DFT results

compound	space group	system	theory	remark	calculated Eg (direct) [eV]	measured
monoclinic SnPbGeSi3N8	Pm	(001) plane strained biaxially by +2%, remaining dimensions unchanged	optB88-vdW	-	1.124	-
trigonal Ga6Al2TeSe7	P3m1	-	HSE06@PBE	-	1.323	-
rhombohedral lithium aluminum selenide (LiAlSe2)	R3m	-	GW (G₀W₀@PBE)	-	2.321	LiAlSe2 (Pna21): band gap 3.6 eV (powder, optical band gap)
triclinic BiSbAs2O10	P-1	-	HSE06@PBE	-	2.425	-
rhombohedral InSbSe3	R3m	(0001) plane strained biaxially by +1.5%, remaining dimensions unchanged	PBEsol+D3	-	0.665	unstrained InSbSe3 (Pnma): band gap 0.92 eV (optical measurement)
SrLaScO4	I4mm	on the lattice of SrLaAlO4	DFT (PBE)	-	3.085	-
RbKLa2Se4	C2/m	on the lattice of RbKLa2Te4	DFT (PBE)	-	2.506	-
orthorhombic ZnGeN2	Pna21	+4.5% biaxial strain in the (001) plane	HSE06@PBE	-	2.593	unstrained ZnGeN2 (Pna21): band gap 3.2 eV (powder, diffuse reflectance at room temperature)
orthorhombic Pb3ZrTi2O9	Pmm2	biaxial ε∥ = -1%, (001) plane	DFT (PBEsol)	-	2.297	-
tetragonal PbGeC2	P-4m2	lattice fixed to that of PbSiC2	optB88-vdW	-	0.607	-
hexagonal lanthanum arsenide (LaAs)	P63/mmc	starting from the wurtzite structure	HSE06 hybrid DFT	doubtful: the step to a band edge, which was taken from another method's bands, may not hold here	0.795	-
antifluorite lithium sulfide	Fm-3m	biaxial ε∥ = +3.6%, (110) plane	GW (G₀W₀@LDA)	-	5.548	-
rhombohedral STO (SrTiO3)	R3m	biaxial ε∥ = +0.75%, (11-20) plane	r²SCANh	-	3.905	unstrained SrTiO3 (cubic perovskite, Pm-3m): smallest direct gap 3.77 eV (single crystal, 300 K, spectroscopic ellipsometry)
tetragonal Zn3S2Te	I-4m2	biaxial ε∥ = -1.5%, (001) plane	PW91	-	0.980	-
tetragonal Cs3ZnCl5	I4/mcm	lattice fixed to that of Rb3ZnCl5	DFT-LDA	-	4.532	-
rhombohedral magnesium germanium nitride (MgGeN2)	R3m	at 10 GPa	GW (G₀W₀@PBE)	-	1.735	MgGeN2 (Pna21): band gap 4.28 eV (film, optical transmittance)